{"compound": "CuTi4N3", "space_group": "P63/mmc", "method": "r2SCAN", "spin polarisation of the current, negative for the minority spin [%]": 0.0, "lowest plasma frequency of any direction [eV]": 3.06, "highest plasma frequency of any direction [eV]": 3.60, "resistivity times mean free path [10⁻¹⁶ Ω m²]": 15.6, "resistivity times mean free path, along the best axis [10⁻¹⁶ Ω m²]": 14.1, "resistivity times mean free path, along the worst axis [10⁻¹⁶ Ω m²]": 20.0}
{"compound": "BeSnB2O5", "space_group": "No. 14", "method": "r2SCAN", "formation energy [eV per atom]": -2.4}
{"compound": "Nb2SbO7F", "space_group": "Cmmm", "method": "r2SCAN+rVV10", "formation energy [eV per atom]": -2.6}
{"compound": "ZnB2Se4", "space_group": "No. 82", "method": "r2SCAN", "calculated least direct gap [eV]": 2.75}
{"compound": "InSCl", "space_group": "R3m", "method": "rev-vdW-DF2", "formation energy [eV per atom]": -0.9}
{"compound": "NbMoSeS2", "space_group": "No. 11", "method": "r2SCAN", "width of the hyperbolic range of photon energy [eV]": 0.36, "chroma C*": 3, "lightness L*": 67, "redness a*": 2, "yellowness b*": -2, "least plasma energy over polarisations [eV]": 1.02}
{"compound": "ordered BiSI0.5Br0.5", "space_group": "No. 25", "method": "HSE06+D3", "volume [Å³ per atom]": 31}
{"compound": "Sc2RuIn", "space_group": "No. 225", "method": "r2SCAN", "Fermi velocity [10⁵ m/s]": 5.27}
{"compound": "NdTbO3", "space_group": "P3m1", "method": "r2SCAN, quasi-harmonic to first order", "mean linear thermal expansion at 300 K by r2SCAN [10⁻⁶/K]": 10.9, "mean linear thermal expansion from 300 to 1000 K by r2SCAN [10⁻⁶/K]": 12.0, "mean Grüneisen parameter at 300 K by r2SCAN": 1.89, "thermal pressure coefficient at 300 K by r2SCAN [MPa/K]": 4.42}
{"compound": "ordered K0.5Na0.5AlTe2", "space_group": "No. 124", "method": "r2SCAN", "electronic permittivity": 6.16}
{"compound": "BiInO3", "space_group": "No. 161", "experimental value": "BiInO3 (Pna21): volume 13.99 Å³/atom (diffraction)", "method": "r2SCAN", "volume [Å³ per atom]": 14}
{"compound": "cubic perovskite BaNbO3", "space_group": "No. 221", "method": "r2SCAN+rVV10", "net magnetic moment [μB per atom]": 0.0}
{"compound": "BiScO3", "space_group": "No. 161", "method": "r2SCAN", "calculated band gap [eV]": 3.6}
{"compound": "In2SiS4", "space_group": "No. 3", "method": "r2SCAN+rVV10", "net magnetic moment [μB per atom]": 0.0}
{"compound": "Sn3SiS2F6", "space_group": "P31m", "method": "r2SCAN+rVV10", "volume [Å³ per atom]": 17}
{"compound": "K3O(NO2)", "space_group": "No. 113", "method": "r2SCAN+rVV10", "asymmetry η of the gradient at K": 0.00, "quadrupole coupling of ³⁹K [MHz]": 12.57}